With DFT (PBEsol), we obtain for N1 V3 in P6_322 (using the Co3N cell parameters) (remark: without LO-TO splitting) a highest Γ-point phonon frequency of 893 cm-1.
With DFT (PBEsol), we obtain for fluorite cadmium fluoride (-0.75% axial strain in the [111] direction) (remark: without LO-TO splitting) a highest Γ-point phonon frequency of 306 cm-1. In experiments on unstrained CdF2 (Fm-3m), the highest zone-centre phonon is 315 cm⁻¹ (300 K, Raman scattering).